Computed values

| compound | space group | case | functional | volume [Å³ per atom] | lab value |
|---|---|---|---|---|---|
| DyBi2O4F | P4/mmm, tetragonal | - | SevenNet-l3i5 (machine-learned potential) | 16.0 | - |
| Mo | - | - | DFT (PBE) | 15.8 | volume = 15.58 Å³/atom (diffraction) |
| ScCN | C2/m | - | MACE-MPA-0 (machine-learned potential) | 11.2 | - |
| Cs2AgInI6 | P4/mmm, tetragonal | - | DFT (PBEsol) | 40.3 | - |
| Sr2HfPbO6 | I4/m, tetragonal | - | SevenNet-0 (machine-learned potential) | 14.6 | - |
| ilmenite-type MnNiO3 | - | (11-20) in-plane biaxial strain of -0.8% | DFT (PBEsol) | 8.9 | - |
| SnO2 | P42/nmc, tetragonal | - | rigid-ion Morse (force field) | 11.8 | SnO2 (P42/mnm): volume = 11.92 Å³/atom (diffraction) |
| GaScO3 | Cm, monoclinic | - | DFT (PBEsol) | 11.2 | - |
| Ti2N2O | Cmc21, orthorhombic | - | DFT (PBEsol) | 16.3 | - |
| Si2CGe | P-6m2, hexagonal | at a pressure of 2 GPa | DFT-LDA | 17.8 | - |
| EuAu2Sn | Fm-3m | -1.2% biaxial strain in the (110) plane | MACE-MPA-0 (machine-learned potential) | 23.1 | - |
| CoRuSi2Ge2 | R-3m, rhombohedral | - | DFT (PBE) | 15.1 | - |
| Pb2SSe | P21/m, monoclinic | -2.4% [001] uniaxial strain | MACE-MPA-0 (machine-learned potential) | 28.5 | - |
| GeSi2O6 | C222, orthorhombic | +1% [001] uniaxial strain | PET-MAD-S 1.6 (machine-learned potential) | 14.5 | - |
| GaAlP2 | P3m1, trigonal | -3% [11-20] uniaxial strain | r2SCAN meta-GGA | 20.1 | - |
| Li5BiO | F-43m, cubic | at a pressure of 2 GPa | r2SCAN+D4 | 16.2 | - |
| Cd2HgS3 | P3m1, trigonal | (0001) in-plane biaxial strain of +2% | DFT (PBE) | 27.0 | - |
| Pd3Co5Si8 | Cm, monoclinic | +3% [100] uniaxial strain | MACE-MPA-0 (machine-learned potential) | 12.9 | - |
| A15 Nb3Sn | Pm-3n, cubic | - | PET-OMAD-S (machine-learned potential) | 18.2 | volume = 18.42 Å³/atom (diffraction) |
| ZrTaSi4 | F222 | +3% uniaxial strain along [001] | PET-MAD-S 1.6 (machine-learned potential) | 15.5 | - |
| Mn2Fe5Pt | Amm2, orthorhombic | - | PET-OMat-S (machine-learned potential) | 12.0 | - |
| Cd3Ga2SnO8 | Cm | +2% biaxial strain in the (100) plane | MACE-MPA-0 (machine-learned potential) | 13.7 | - |
| YScAlN3 | I4mm, tetragonal | at a pressure of 6 GPa | DFT (PBE) | 11.6 | - |
| HfMoS4 | P-6m2, hexagonal | (0001) in-plane biaxial strain of -1.5% | PBE+D3(BJ) | 18.7 | - |